trigonal BaO₆Os₂ (P-31m) by HSE06 hybrid DFT -> lowest optical phonon at the zone centre (negative if imaginary) -137.5 cm⁻¹
CdI2-type silicon disulfide (P-3m1) by DFT-LDA -> volume 17.5 Å³ per atom [experimental value: SiS2 (I-42d): volume = 21.34 Å³/atom (diffraction)]
tetragonal Cu₂ZnSnS₄ (CZTS) (I-4), uniaxially strained by +3% along [001], zero transverse strain by r2SCAN meta-GGA -> energy relative to the unstrained cell 5.611 meV/atom, uniaxial stress, positive in tension 2.978 GPa
trigonal ClF₂Li₃ (P-3m1) by WC (remark: without LO-TO splitting) -> top optical phonon 521 cm⁻¹
La6MoO12 (R-3) by r2SCAN+D3(BJ) (remark: doubtful) -> mean electron mass 5.52 electron masses
rhombohedral Hg₂Pb₂Te₇Zn₃ (R3m) by DFT (PBEsol) -> volume 34.3 Å³ per atom
orthorhombic CuMg₃Ni₂Y₆ (Cmmm) by MACE-MPA-0 (machine-learned potential) -> volume 23.8 Å³ per atom
Ga2SnTe4 (C2/m) by r2SCAN meta-GGA (remark: doubtful: this method may have relaxed the cell to another structure than the given one) -> lowest optical phonon at the zone centre (negative if imaginary) 28.12 cm⁻¹